{"compound": "orthorhombic Cu2GeSe3", "space_group": "Imm2", "system": "P substituting for Cu, 1 in 10", "method": "DFT (r2SCAN)", "cell length a [angstrom]": 4.030, "unit cell dimension b [angstrom]": 11.72, "cell length c [angstrom]": 5.586, "⟨dNN⟩ (dopant site, 4-fold coordination) [angstrom]": 2.515, "atomic volume change ΔΩ/Ω0 [%]": 1.774}
{"compound": "ScIrCoIn", "space_group": "F-43m", "method": "DFT (r2SCAN)", "cell length a [angstrom]": 6.312, "crystallographic density Dx [g/cm3]": 10.85, "mean NN distance [angstrom]": 2.733, "minimum interatomic distance [angstrom]": 2.733}
{"compound": "tetragonal ordered Sc0.5In0.25Al0.25N", "space_group": "P4mm", "method": "DFT (r2SCAN)", "cell length a [angstrom]": 3.166, "cell length c [angstrom]": 8.827}
{"compound": "Ba2In2O5", "space_group": "Ima2", "system": "Ge substituting for In (6-fold site), 1 in 8", "method": "DFT (r2SCAN)", "cell length a [angstrom]": 16.84, "unit cell dimension b [angstrom]": 6.008, "cell length c [angstrom]": 5.911, "⟨dNN⟩ (dopant site, 6-fold coordination) [angstrom]": 1.985, "atomic volume change ΔΩ/Ω0 [%]": -2.519}
{"compound": "CeScSi", "space_group": "I4/mmm", "method": "DFT (PBEsol)", "cell length a [angstrom]": 4.173, "cell length c [angstrom]": 15.57, "crystallographic density Dx [g/cm3]": 5.222, "mean NN distance [angstrom]": 2.914, "minimum interatomic distance [angstrom]": 2.837, "experimental value": "a = 4.295, c = 15.78 Å (diffraction)"}
{"compound": "monoclinic Si8C5Ge3", "space_group": "Cm", "method": "DFT (r2SCAN)", "cell length a [angstrom]": 22.05, "unit cell dimension b [angstrom]": 3.309, "cell length c [angstrom]": 6.051}
{"compound": "monoclinic HgCN2", "space_group": "P21/c", "system": "Bi atom occupying a Hg lattice site (Bi_Hg), 1 out of 8", "method": "rVV10", "cell length a [angstrom]": 5.542, "unit cell dimension b [angstrom]": 7.383, "cell length c [angstrom]": 6.746, "atomic volume change ΔΩ/Ω0 [%]": 0.898}
{"compound": "tetragonal NbW7", "space_group": "P4/mmm", "system": "Mo atom occupying a W lattice site (Mo_W) (site 4 of 4), 1 out of 28", "method": "DFT (r2SCAN)", "cell length a [angstrom]": 4.500, "cell length c [angstrom]": 6.365, "⟨dNN⟩ (dopant site, 8-fold coordination) [angstrom]": 2.753, "atomic volume change ΔΩ/Ω0 [%]": -0.045}
{"compound": "C11b MoGe2", "system": "Pb atom occupying a Mo lattice site (Pb_Mo), Pb doping level: 20%", "method": "DFT (r2SCAN)", "cell length a [angstrom]": 3.465, "cell length c [angstrom]": 8.371, "⟨dNN⟩ (dopant site, 10-fold coordination) [angstrom]": 3.006, "atomic volume change ΔΩ/Ω0 [%]": 11.37}
{"compound": "tetragonal BaZn2Ga6", "space_group": "P4/mmm", "method": "DFT (r2SCAN)", "cell length a [angstrom]": 4.832, "cell length c [angstrom]": 7.791}
{"compound": "orthorhombic ordered PbSe0.5Te0.5", "space_group": "Pmm2", "method": "DFT (r2SCAN)", "cell length a [angstrom]": 4.493, "unit cell dimension b [angstrom]": 6.357, "cell length c [angstrom]": 4.591, "crystallographic density Dx [g/cm3]": 7.863, "mean NN distance [angstrom]": 3.065, "average bond length from Pb to its 6 closest atoms [angstrom]": 3.207}
{"compound": "tetragonal ZrTa2Si2", "space_group": "P4/mbm", "method": "DFT (r2SCAN)", "cell length a [angstrom]": 6.877, "cell length c [angstrom]": 3.486}
{"compound": "tetragonal BaPtIn5", "space_group": "P4/mmm", "method": "DFT (r2SCAN)", "cell length a [angstrom]": 4.845, "cell length c [angstrom]": 7.847}
{"compound": "Ta3W2Ru", "space_group": "P4/mmm", "system": "Mn substituting for W, 1 in 8", "method": "DFT (r2SCAN)", "cell length a [angstrom]": 3.186, "cell length c [angstrom]": 9.618, "⟨dNN⟩ (dopant site, 8-fold coordination) [angstrom]": 2.737, "atomic volume change ΔΩ/Ω0 [%]": -1.223}
{"compound": "cubic TaRhNi4", "space_group": "F-43m", "method": "DFT (r2SCAN)", "cell length a [angstrom]": 6.587, "crystallographic density Dx [g/cm3]": 12.05, "mean NN distance [angstrom]": 2.455, "average bond length from Ni to its 6 closest atoms [angstrom]": 2.329}
{"compound": "orthorhombic HgZn2S3", "space_group": "Fdd2", "method": "DFT (r2SCAN)", "cell length a [angstrom]": 7.882, "unit cell dimension b [angstrom]": 23.65, "cell length c [angstrom]": 11.06, "crystallographic density Dx [g/cm3]": 5.509, "mean NN distance [angstrom]": 2.368, "minimum interatomic distance [angstrom]": 2.319}